DFT results

Calculations on cubic ordered Hf0.25Ti0.75C (Pm-3m) with OFR2 yield an average volume per atom of 11 Å^3/atom.
Calculations on Na4KI5 (Immm) with PET-OMat-S (machine-learned potential) yield an average volume per atom of 37 Å^3/atom.
With HSE, we obtain for Cd4Zn2Se2Te3S (P1) an average volume per atom of 29 Å^3/atom.
With SCAN+rVV10, we obtain for HfSiO4 (I41/amd) (+0.5% uniaxial strain along [001]) an average volume per atom of 11 Å^3/atom. Measurements on unstrained HfSiO4 (I41/amd) find a volume of 10.73 Å³/atom (diffraction).
Calculations on hexagonal ordered Mg0.5Cd1.5Pd (P6/mmm) with HSEsol yield an average volume per atom of 20 Å^3/atom.
Calculations on NiAs-type ScTe (P63/mmc) (-2% uniaxial strain along [1-100]) with PET-MAD-S 1.6 (machine-learned potential) yield an average volume per atom of 26 Å^3/atom.
With LDA, we obtain for PbBiO2Cl (Cmcm) an average volume per atom of 18 Å^3/atom. Experiment gives it a volume of 19.49 Å³/atom (diffraction).
With HSE06+D3, we obtain for Hf2S3Se (Pm) (-1.5% biaxial strain in the (100) plane) an average volume per atom of 23 Å^3/atom.
With HSE, we obtain for tetragonal Ga2Se2Te (I41md) (-3% [001] uniaxial strain) an average volume per atom of 29 Å^3/atom. Experiment gives unstrained Ga2Se2Te (I41md) a volume of 28.26 Å³/atom (diffraction).
Calculations on Ag3NiCu2Sn2 (Amm2) with r²SCAN yield an average volume per atom of 16 Å^3/atom.
Calculations on trigonal Cd2ZnS3 (P3m1) with Stillinger-Weber (force field) yield an average volume per atom of 23 Å^3/atom.
With r²SCAN, we obtain for orthorhombic TiCuAl4 (Amm2) an average volume per atom of 15 Å^3/atom.
With MS0, we obtain for Sn3Si7 (I-4m2) an average volume per atom of 24 Å^3/atom.
Calculations on monoclinic Sr2Lu2Cu2Se3S3 (Cm) (+3% [010] uniaxial strain) with PET-MAD-S 1.6 (machine-learned potential) yield an average volume per atom of 23 Å^3/atom.
Calculations on La2Rh (Fm-3m) with PET-OMat-S (machine-learned potential) yield an average volume per atom of 30 Å^3/atom.
With r2SCAN+D4, we obtain for KMg4Sb3 (R-3m) an average volume per atom of 30 Å^3/atom.